DFT results

- MgGeN2 (space group R3m), ε_biax = -2% in the (0001) plane: DFT (PBE) (remark: without LO-TO splitting) maximum zone-center phonon frequency (no LO-TO splitting) 818 1/cm
- K2TaSbO6 (space group P4/mmm): PET-OMat-S (machine-learned potential) (remark: without LO-TO splitting) maximum zone-center phonon frequency (no LO-TO splitting) 767 1/cm
- hexagonal CsMgCl3 (space group P63/mmc): DFT (PBE) (remark: without LO-TO splitting) maximum zone-center phonon frequency (no LO-TO splitting) 362 1/cm
- wurtzite InSb (space group P63mc): DFT (PBEsol) (remark: without LO-TO splitting) maximum zone-center phonon frequency (no LO-TO splitting) 175 1/cm [observed: InSb (zincblende, F-43m): highest zone-centre phonon = 179.6 cm⁻¹ (300 K, polarized micro-Raman)]
- AsNbSe4 (space group Cmmm): PET-MAD-S 1.6 (machine-learned potential) (remark: without LO-TO splitting) maximum zone-center phonon frequency (no LO-TO splitting) 229 1/cm
- Sn3SiO8 (space group Cmmm), +1% uniaxial strain along [001]: DFT (PBE) (remark: without LO-TO splitting) maximum zone-center phonon frequency (no LO-TO splitting) 753 1/cm
- TiSnPt2S8 (space group C2/m): GFN1-xTB (tight binding) (remark: doubtful: it relaxed to a cell whose proportions differ from the given one's by over 8%; without LO-TO splitting) maximum zone-center phonon frequency (no LO-TO splitting) 359 1/cm
- ZnTe (space group F-43m), under biaxial strain of +2% in the (001) plane, other dimensions fixed: DFT (PBE) (remark: without LO-TO splitting) maximum zone-center phonon frequency (no LO-TO splitting) 157 1/cm [observed: unstrained ZnTe (zinc blende, F-43m): highest zone-centre phonon = 177 cm⁻¹ (single crystal, 300 K, off-resonance Raman)]
- NiSnN2 (space group P3m1): PET-OMat-S (machine-learned potential) (remark: without LO-TO splitting) maximum zone-center phonon frequency (no LO-TO splitting) 522 1/cm
- BeNi (space group Pm-3m): DFT (PBE) (remark: without LO-TO splitting) maximum zone-center phonon frequency (no LO-TO splitting) 481 1/cm
- ordered Ga0.5Al0.5P0.5Sb0.5 (space group P3m1), +2.25% shear, axes [1-100] and [0001]: DFT (PBEsol) (remark: without LO-TO splitting) maximum zone-center phonon frequency (no LO-TO splitting) 416 1/cm
- fluorite-type ScH2 (space group Fm-3m): DFT (PBEsol) (remark: without LO-TO splitting) maximum zone-center phonon frequency (no LO-TO splitting) 1207 1/cm